DFT results

Within CAM-B3LYP, a substitutional P impurity at the O site (5-fold site) in orthorhombic lanthanum vanadium trioxide (1 out of 24) (remark: not the ground state) is found to have a total spin magnetic moment of the cell of 15 μB and a largest local magnetic moment (spin contribution) of 1.640 μB.
A substitutional Mn impurity at the Ge site in beta-molybdenum digermanide (10% Mn substitution) was studied in HSEsol, where its N(E) within ~0.4 eV of E_F equals 0.223 states/eV per atom, its near-E_F spin polarization equals 46.45 %, its total spin magnetic moment of the cell equals 3.316 μB and its largest local magnetic moment (spin contribution) equals 4.150 μB.
D1a Ni4Mo was studied in DFT (r2SCAN), where its cell volume per atom equals 11.3 Å3/atom. In the lab, it shows a volume of 11.66 Å³/atom (diffraction).
a monoclinic NbRb2F2Br4(110) slab (C2/m) (5.9 Å slab) was studied in DFT (r2SCAN), where its surface energy equals 0.07 J m⁻².
Within hybrid DFT (HSE06), hexagonal Pd3B (P6_322) is found to have a calculated energy gap of 0.00 eV. Experimentally, Pd3B (Pnma) has a band gap of 0 eV (metallic, no gap).
A substitutional P impurity at the As site (8-fold site) in orthorhombic Ca6As3O2 (Fmmm) (1 out of 9) was studied in HISS, where its N(E) within ~0.4 eV of E_F equals 0.437 states/eV per atom.
Within HSEsol, a hexagonal potassium chromite(11-20) slab (P6_3/mmc) (7.6 Å slab) (remark: not the ground state) is found to have an E_vac − E_CBM of 0.76 eV.
A substitutional Cs impurity at the Rb site in cubic URbO3 (Pm-3m) (1 out of 8) was studied in LDA+U, where its total spin magnetic moment of the cell equals 8 μB and its largest local magnetic moment (spin contribution) equals 0.856 μB.
The (001) surface of CrPd3Au (C2/c) (6.8 Å film) was studied in hybrid DFT (HSE06) (remark: not the ground state), where its calculated energy gap equals 0.00 eV.
orthorhombic Hf4Cu2YLaN8 (Amm2) was studied in DFT (r2SCAN), where its cell volume per atom equals 12.3 Å3/atom.
Within PBE0, ε-iron monosilicide (P2_13) is found to have a calculated widest band gap in the vicinity of the Fermi level of 2.246 eV and a calculated energy separation between the highest filled and lowest empty states of 2.246 eV. Experiment gives it a band gap of 0.06 eV (cubic, single crystal, electrical resistivity).
monoclinic Sc7Y3 (C2/m) was studied in r²SCAN+D3(BJ)-ATM, where its N(E) within ~0.2 eV of E_F equals 1.833 states/eV per atom.